{"compound": "rhombohedral GeSe", "space_group": "R3m", "method": "optB88-vdW", "remark": "without LO-TO splitting", "maximum zone-center phonon frequency (no LO-TO splitting) [cm^-1]": 167, "observed": "GeSe (gamma, hexagonal layered, P63mc): highest zone-centre phonon = 269 cm⁻¹ (Raman spectroscopy)"}
{"compound": "Li2TiWF12", "space_group": "R-3m", "system": "-3% biaxial strain in the (0001) plane", "method": "PET-MAD-S 1.6+D3(BJ) (machine-learned potential)", "energy difference ΔE with respect to the unstrained lattice [meV atom⁻¹]": 4.758, "average in-plane stress (tensile positive) [GPa]": -1.700}
{"compound": "ReSTe", "system": "2D sheet", "method": "DFT-PBE", "density of states N(E) averaged over approximately EF ± 0.2 eV [states/eV per atom]": 0.754}
{"compound": "Li2CdSn", "space_group": "Fm-3m, #225", "method": "DFT-PBEsol", "density of states N(E) averaged over approximately EF ± 0.2 eV [states/eV per atom]": 0.327, "Fermi velocity averaged over the Fermi surface [10⁵ m/s]": 9.499}
{"compound": "TaMo3", "space_group": "R-3m, #166", "method": "EAM (force field)", "volume per atom [A^3/atom]": 16}
{"compound": "ordered Hf0.5Zr0.5Se2", "space_group": "P-3m1, #164", "system": "+1% equibiaxial strain in (0001)", "method": "PET-OMAD-S+D3(BJ) (machine-learned potential)", "volume per atom [A^3/atom]": 23}
{"compound": "WSi3C4", "space_group": "P3m1, #156", "method": "GFN1-xTB (tight binding)", "volume per atom [A^3/atom]": 12}
{"compound": "ordered Hf0.5Zr0.5O2", "space_group": "Pc, #7", "system": "+2% equibiaxial strain in (010)", "method": "DFT-PBEsol", "largest Hf–ligand distance in the first coordination shell [Å]": 2.234, "lattice strain perpendicular to the (010) planes [%]": -1.373}
{"compound": "hexagonal perovskite RbNiCl3", "method": "DFT-PBE", "net spin moment [μB/atom]": 0.4}
{"compound": "TaAl2", "space_group": "P6/mmm, #191", "method": "SCAN", "density of states N(E) averaged over approximately EF ± 0.2 eV [states/eV per atom]": 0.623, "Fermi velocity averaged over the Fermi surface [10⁵ m/s]": 4.266}
{"compound": "CuCdAlO3", "space_group": "P3m1, #156", "method": "SCAN", "theoretical energy band gap [eV]": 0.0}
{"compound": "VRe4", "space_group": "Fmmm", "method": "DFT-PBEsol", "remark": "doubtful: it includes the strain energy of another functional's geometry", "ΔHf [eV atom⁻¹]": 0.1}
{"compound": "PbGeSSe", "space_group": "Pmn21, #31", "method": "DFT-PBEsol", "theoretical direct band gap [eV]": 0.334}
{"compound": "WMo", "space_group": "Cmmm", "system": "-1.5% biaxial strain in the (010) plane", "method": "EAM (force field)", "energy difference ΔE with respect to the unstrained lattice [meV atom⁻¹]": 11.97, "average in-plane stress (tensile positive) [GPa]": -8.249}
{"compound": "Lu2GaAlS5O", "space_group": "Cm, #8", "system": "using the In2GaAlS5O cell parameters", "method": "DFT-PBEsol", "reciprocal of the direction-averaged inverse hole effective mass [m_0]": 0.885}
{"compound": "MnFe4Co2", "space_group": "Fmm2, #42", "system": "+1.6% (001) biaxial strain, out-of-plane dimension fixed", "method": "DFT-PBE", "net spin moment [μB/atom]": 2.1}
{"compound": "Pb3ZrTi2O9", "space_group": "P4/mmm, #123", "method": "DFT (LDA)", "lattice parameter along the a axis [Å]": 3.985, "lattice parameter c [Å]": 11.84, "crystal density [g/cc]": 8.414, "mean nearest-neighbour (NN) spacing [Å]": 2.111}
{"compound": "ordered Sn0.75Ge0.25", "space_group": "C2/c, #15", "system": "-3.6% (001) biaxial strain, out-of-plane dimension fixed", "method": "DFT-PBEsol", "mean nearest-neighbour (NN) spacing [Å]": 2.806, "minimum distance from Ge to its nearest neighbors [Å]": 2.645, "largest Ge–ligand distance in the first coordination shell [Å]": 3.013}
{"compound": "InGaB2N4", "space_group": "P-42m", "method": "PET-OMAD-S+D3(BJ) (machine-learned potential)", "volume per atom [A^3/atom]": 9}
{"compound": "Ge5C3", "space_group": "P3m1, #156", "method": "PET-OMat-S (machine-learned potential)", "remark": "without LO-TO splitting", "maximum zone-center phonon frequency (no LO-TO splitting) [cm^-1]": 902}
{"compound": "Ba2ZrFeO6", "space_group": "Fm-3m, #225", "method": "DFT-PBEsol", "density of states N(E) averaged over approximately EF ± 0.2 eV [states/eV per atom]": 0.395, "DOS spin polarization near EF [%]": -95.71, "max. atomic spin moment ms [μB]": 1.630}
{"compound": "RbCuScN2", "space_group": "P-4m2, #115", "method": "DFT-r2SCAN", "density of states N(E) averaged over approximately EF ± 0.2 eV [states/eV per atom]": 0.182, "DOS spin polarization near EF [%]": 34.65, "max. atomic spin moment ms [μB]": 0.356}
{"compound": "ordered Ge0.2Si0.8", "space_group": "R3m, #160", "system": "+1.5% equibiaxial strain in (0001)", "method": "PET-MAD-S 1.6 (machine-learned potential)", "volume per atom [A^3/atom]": 21}
{"compound": "Ga5AlP3As3", "space_group": "Cm, #8", "method": "PET-OMat-S (machine-learned potential)", "lowest q = 0 optical phonon frequency ν_opt (minus sign if imaginary) [cm^-1]": 65.86}
{"compound": "ordered SrZr0.5Ti0.5O3", "space_group": "Amm2, #38", "method": "PBE0", "theoretical energy band gap [eV]": 5.2}
{"compound": "Ba2BiTaO6", "space_group": "I4/m, #87", "system": "-1.2% [001] uniaxial strain", "method": "DFT-r2SCAN", "remark": "without LO-TO splitting", "maximum zone-center phonon frequency (no LO-TO splitting) [cm^-1]": 789}
{"compound": "rhombohedral KNbO3", "space_group": "R3m, #160", "method": "DFT-PBEsol", "VRH shear modulus G [GPa]": 37.10, "Young's modulus (Voigt–Reuss–Hill average) [GPa]": 101.5, "stiffness matrix element C11 [GPa]": 229.2, "stiffness matrix element C12 [GPa]": 94.56, "stiffness matrix element C13 [GPa]": 68.61}
{"compound": "ordered Sc0.5In0.5N", "space_group": "C2/m, #12", "system": "+1.5% equibiaxial strain in (001)", "method": "DFT-PBEsol", "theoretical direct band gap [eV]": 1.192}
{"compound": "Ti3Ni3GeSi2", "space_group": "P-62m, #189", "system": "under 12 GPa pressure", "method": "PW91", "density of states N(E) averaged over approximately EF ± 0.2 eV [states/eV per atom]": 0.591}
{"compound": "Ba3AlAs3", "space_group": "Cmce", "system": "+2.25% shear strain between [010] and [001]", "method": "DFT-PBE", "theoretical direct band gap [eV]": 0.700}
{"compound": "Ca2Mn3O8", "space_group": "C2/m, #12", "method": "PBE+U", "ΔHf [eV atom⁻¹]": -2.4}
{"compound": "CaMgTe2Se8", "space_group": "I-4, #82", "method": "DFT-PBEsol", "lattice parameter along the a axis [Å]": 6.302, "lattice parameter c [Å]": 15.51, "crystal density [g/cc]": 5.131, "mean nearest-neighbour (NN) spacing [Å]": 2.703, "minimum distance from Se to its nearest neighbors [Å]": 2.677, "largest Se–ligand distance in the first coordination shell [Å]": 3.407}